Simulation summary

* B-tantalum pentoxide [C2/c]: hybrid DFT (HSE06) calculated E_gap 4.70 eV; vs lab value: Ta2O5 (Amm2): band gap = 4.0 eV (powder, diffuse reflectance)
* vacancy-ordered double perovskite cesium hexabromopalladate(IV): HSEsol calculated E_gap 1.68 eV; vs lab value: band gap = 1.58 eV (single crystal, diffuse reflectance)
* Ba2Mn2SnAs4 [P-4m2]: hybrid DFT (HSE06) calculated E_gap 0.77 eV
* LiBeN [P2_1/c]: hybrid DFT (HSE06) calculated E_gap 3.96 eV